Computed values

HSE12+SOC gives MoPt2Zn (space group P4/mmm) a volume of 14.5 Å³/atom. SevenNet-0+D3(BJ) (machine-learned potential) gives GaIn$_{2}$AsSb$_{2}$ (space group P3m1) (-0.75% biaxial strain in the (0001) plane) a volume of 30.4 Å³/atom. PBEsol predicts that ordered GaP$_{0.6}$Sb$_{0.4}$ (space group R3m) has a volume of 23.3 Å³/atom. TPSS predicts that ordered Hf$_{0.5}$Ti$_{0.5}$Ge (space group R$\bar{3}$m) has a volume of 18.5 Å³/atom. PET-OMat-S (machine-learned potential) predicts that Ru7Al2 (space group P-3m1) has a volume of 14.0 Å³/atom. r2SCAN predicts that InNb$_{6}$Ta (space group Pm$\bar{3}$) has a volume of 18.5 Å³/atom. PET-MAD-S 1.6 (machine-learned potential) predicts that InTi$_{2}$S (space group R3m) has a volume of 17.6 Å³/atom. optB88-vdW predicts that ZnLa$_{2}$Ca$_{2}$ (space group Cmcm) has a volume of 33.9 Å³/atom. r2SCAN predicts that GaRuSr$_{2}$ (space group R3m) (-1.5% biaxial strain in the (0001) plane) has a volume of 32.3 Å³/atom. PBEsol predicts that TiTaCN (space group Pmm2) has a volume of 10.5 Å³/atom. Experiment gives SnAu (P63/mmc) a volume of 22.35 Å³/atom (diffraction). HSE06 predicts that SnAu (space group P6/mmm) (remark: doubtful: it relaxed to a cell whose proportions differ from the given one's by over 8%) has a volume of 24.3 Å³/atom. r2SCAN predicts that HfSiGe$_{2}$O$_{8}$ (space group P2/m) has a volume of 9.7 Å³/atom.